rhombohedral Li3Ca9Nd3Mg34Zn9 (R3m, #160) by r²SCAN -> ΔH_f -0.14 eV per atom
triclinic FeW4(N2)2(N3)22Br (P1, #1) by r2SCAN+rVV10 -> max. atomic moment 3.10 μB, μ_0M 0.00 T, ferromagnetic stabilization energy relative to the lowest competing magnetic order -23 meV per magnetic atom
orthorhombic Ta3V2BeSi3 (Pnma, #62) by r²SCAN -> modulus of elasticity in shear 93 GPa, Young's modulus E 242 GPa
CuGaSi2O6 (C2/c) by r²SCAN -> ΔH_f -2.31 eV per atom
Sr3Nb2O8 (R-3m) by r2SCAN+rVV10 -> computed band gap E_g 4.91 eV
triclinic La8PdTa6TeO32 (P1, #1) by r2SCANh -> volume 13.6 Å³ per atom
monoclinic Y4GaO6(AsO4) (Cc, #9), neutral oxygen vacancy by r²SCAN -> total magnetic moment change ΔM upon vacancy formation 0.00 μB
hexagonal Ni2GaSi (P-6m2, #187) by r²SCAN -> modulus of elasticity in shear 84 GPa, Young's modulus E 216 GPa
Sr5LaAlHf3Ge2O18 (P3) by r²SCAN (remark: without LO-TO splitting) -> ω_max(Γ) 829 cm⁻¹
tetragonal Fe5Al2Ge (P4/nmm, #129) by r²SCAN -> max. atomic moment 2.79 μB, μ_0M 1.37 T, Fermi-level spin polarization magnitude 55 %, ferromagnetic stabilization energy relative to the lowest competing magnetic order 6 meV per magnetic atom
(CO2)(SO2F2) (Cmm2), (010) surface by r2SCAN+rVV10 -> ionization potential 8.53 eV
Nd3Cu3Sb4 (R3m) by r2SCAN+rVV10 -> volume 25.7 Å³ per atom
CaAl2Te4 (I422) by HSE06 -> hole Fermi surface complexity factor (HSE06) 2.7, hole mass m_h along the lowest-mass direction with the HSE06 hybrid functional 0.27 m_e, m_h* in the heaviest direction (HSE06) 0.99 m_e, minimum same-k energy spacing between the topmost valence band and the next near the valence band maximum in HSE06 0.17 eV, assured p-type complexity factor at the HSE06 level 2.7, assured hole density-of-states effective mass (HSE06) 1.00 m_e
LuGa2 (Imma) by r²SCAN -> magnetization M 0.00 μB/atom
(21-30) hexagonal Zr3Nb2Ga3C surface (P6_3/mcm, #193) by r²SCAN -> E_vac − E_F 4.52 eV
TbNiGe (Pnma) by r²SCAN -> volume 17.7 Å³ per atom
rhombohedral Li2Ca2MgSn2Te6 (R-3m, #166), hydrogen interstitial defect by the study of a defect (r2SCAN, against HSE06's band edges) -> defect formation energy at mid-gap under the most favorable growth conditions 1.48 eV
tetragonal ZnP2 (zinc diphosphide) (P4_12_12, #92) by r²SCAN -> effective hole mass m_h* along the direction of smallest mass 0.39 m_e, effective hole mass m_h* along the direction of largest mass 0.84 m_e, hole density-of-states effective mass 1.92 m_e, vertical energy spacing from the valence band edge to the next band below 0.33 eV, minimum energy spacing between the highest and second-highest valence bands near the band edge 0.00 eV, energy separation between the VBM and the opposite-spin valence band edge 0.00 eV [experimental value: ZnP2 (P21/c): hole mass 4.27 m_e (along a, exciton reflectivity and transmission spectra)]
triclinic Al8CO4N4 (P1, #1) by HSE06 -> computed lowest direct bandgap 4.90 eV
(001) monoclinic BiCuO2 surface (P2_1/m, #11) by r2SCAN+rVV10 -> depth of the conduction band minimum below the vacuum level in semilocal DFT 3.56 eV, ionisation energy I at the semilocal level 4.51 eV
rhombohedral Ge3Ir2Te3 (R-3, #148) by HSE06 -> computed lowest direct bandgap 0.89 eV
trigonal Ti5Ru4 (P-3m1, #164) by r²SCAN -> volume 14.7 Å³ per atom
orthorhombic CsTa68S8 (Cmmm, #65) by r²SCAN -> ΔH_f -0.23 eV per atom
tetragonal KIn6SbAs4Te2 (P-4m2, #115) by r²SCAN -> magnetization M 0.00 μB/atom